B1 RbF, uniaxially strained by +2% along [110]
functional: PET-OMat-S+D3(BJ) (machine-learned potential)
cell volume per atom: 22.9 Å³/atom
measured: unstrained RbF (Fm-3m): volume = 22.43 Å³/atom (diffraction)

Pd₆Si (P4/mmm, no. 123), at 2 gigapascals
functional: PET-OMat-S (machine-learned potential)
cell volume per atom: 15.2 Å³/atom

AuAg₄ (I4/m, no. 87)
functional: r2SCAN+SOC
cell volume per atom: 17.3 Å³/atom

FePS (P21/c)
functional: DFT-HSE06
cell volume per atom: 12.7 Å³/atom

EuGe2-type BaSi₂, uniaxially strained by -3% along [11̄00]
functional: DFT-PBEsol
cell volume per atom: 24.2 Å³/atom
measured: unstrained BaSi2 (P-3m1): volume = 25.20 Å³/atom (diffraction)

LaMnTiPb₂ (I4̄m2, no. 119)
functional: DFT (LDA)
remark: not the ground state; doubtful
cell volume per atom: 23.0 Å³/atom

ZrAl₆ (Fm3̄m, no. 225)
functional: DFT-PBEsol
cell volume per atom: 18.5 Å³/atom

Hg3GeO4 (P1)
functional: MACE-MPA-0+D3(BJ) (machine-learned potential)
cell volume per atom: 17.9 Å³/atom

HfO (P-62m), -1% uniaxial strain along [11-20]
functional: MACE-MPA-0 (machine-learned potential)
cell volume per atom: 12.6 Å³/atom

CrRhPd6 (P4/mmm), -1% biaxial strain in the (110) plane
functional: MACE-MPA-0 (machine-learned potential)
cell volume per atom: 15.0 Å³/atom

Mn₂PtPd (Pmmm, no. 47)
functional: DFT-PBEsol
remark: not the ground state
cell volume per atom: 14.4 Å³/atom

Pb2BeSTe2 (I4/mmm), at 4.5 GPa
functional: DFT-PBEsol
cell volume per atom: 26.0 Å³/atom

Ba₂ZrGeO₆ (P4/mmm, no. 123)
functional: revTPSS
cell volume per atom: 13.3 Å³/atom

GeBrF₃ (Cmc2₁, no. 36), at 3 gigapascals
functional: HSE06+D3
cell volume per atom: 17.5 Å³/atom

Bi₆Se₄S₂Te₃ (Cm, no. 8)
functional: rev-vdW-DF2
cell volume per atom: 30.2 Å³/atom

NbRuCoIr (F4̄3m, no. 216)
functional: PET-OMat-S (machine-learned potential)
cell volume per atom: 14.5 Å³/atom